With DFT (PBEsol), we obtain for Ta2CAs [R3m] a volume of 14 Å³/atom.
With PET-OMAD-S (machine-learned potential), we obtain for BeO [Pm3̄n, No. 223] a volume of 8 Å³/atom. In experiments on BeO (P63mc), the volume is 6.90 Å³/atom (diffraction).
With Stillinger-Weber (force field), we obtain for Zn6S3SeTe2 [P3m1] a volume of 23 Å³/atom.
Calculations on In2Ga2BAs5 [I-4m2] (+4.5% uniaxial strain along [110]) with DFT (PBEsol) yield a volume of 23 Å³/atom.
Calculations on GaAsO₃ [R3m, No. 160] with DFT (PBEsol) yield a volume of 12 Å³/atom.
Calculations on In3Al2N2As3 [R3m] with OFR2 yield a volume of 20 Å³/atom.
With DFT-LDA, we obtain for Ca2AsPS6 [R3] (-0.5% biaxial strain in the (0001) plane) a volume of 22 Å³/atom.
With PET-OMat-S (machine-learned potential), we obtain for BaSrSn [F-43m] a volume of 47 Å³/atom.
With DFT (PBEsol), we obtain for Ti2W [I4/mmm] (-3% biaxial strain in the (001) plane) a volume of 16 Å³/atom.
With HSE06 hybrid DFT, we obtain for ZrWFe2 [P4/mmm] (remark: doubtful) a volume of 16 Å³/atom.
Calculations on SnGe₄C [I4̄m2, No. 119] (under biaxial strain of +1.5% in the (001) plane) with r2SCAN meta-GGA yield a volume of 21 Å³/atom.
With HSE06 hybrid DFT, we obtain for Sr₃Ca₃CoCu₂Al₃ [Cm, No. 8] (under 2 GPa pressure) a volume of 29 Å³/atom.